In experiments on undoped GaCsS3 (P21/c), the band gap is 2.78 eV (powder, optical absorption edge). According to DD-PBE0, the Ge_Ga defect in GaCsS₃ in P2₁/c (site fraction 1/8) (remark: doubtful) has a calculated largest energy gap near the Fermi level of 1.994 eV.
According to MACE-MPA-0 (machine-learned potential), the Cd_Al defect in AlYGeO₅ in Pbam (site fraction 1/4) has a substitution energy E_sub of 7.39 eV.
At the rev-vdW-DF2 level, a (110) film of V2Mo (about 11 Å thick) shows a work function of 5.06 eV.
According to DFT-PBEsol, Ga₈Ir₄FeMn in C2/m has a mean Mn–neighbor distance (14 nearest neighbors) of 2.754 Å and a mean Fe–neighbor distance (14 nearest neighbors) of 2.739 Å.
According to WC, La3CBi in Pm-3m has a calculated band gap of 0.00 eV.
According to r2SCAN+D3(BJ)-ATM+SOC, the (0 1 0) surface plane of Al₅CuPtSr in Imm2 (7.3 Å thick layer) (remark: doubtful: it includes the strain energy of another functional's geometry) has a surface energy γ of 1.46 J m-2.
According to DFT-HSE06, the (1 0 0) surface plane of RuTa₂Si₂ in C2/m (8.6 Å thick layer) has a DOS near E_F (about ±0.2 eV) of 0.556 states/eV per atom.
According to DFT-PBEsol, trirutile-type nickel antimonate has a DOS near E_F (about ±0.4 eV) of 0.307 states/eV per atom, a spin polarization near the Fermi level of -36.77 %, a polycrystalline shear modulus in the Voigt-Reuss-Hill approximation of 90.04 GPa, a Young's modulus E in the Hill approximation of 233.2 GPa, a single-crystal elastic constant C11 of 234.5 GPa and a single-crystal elastic constant C12 of 161.9 GPa.
According to DFT-r2SCAN, CsY2TlSe4 in P-6m2 has a direction-averaged hole mass m_h (harmonic mean) of 0.723 m_e.
At the HSE03 level, the (1 0 0) surface plane of RhCuLaGe₂ in I4̄m2 (4.2 Å thick layer) (remark: doubtful: it includes the strain energy of another functional's geometry) shows a surface energy γ of 1.16 J m-2.
According to r2SCAN+D3(BJ), the P_O defect (next to 1 Te) in γ-tellurium dioxide in P2₁2₁2₁ (site fraction 1/16) (remark: doubtful: it includes the strain energy of another functional's geometry) has a substitution energy E_sub of 4.34 eV.
According to DFT-HSE06, the (1 0 0) surface plane of IrMg₂Ca in Cmcm (10.6 Å thick layer) has a work function of 3.35 eV.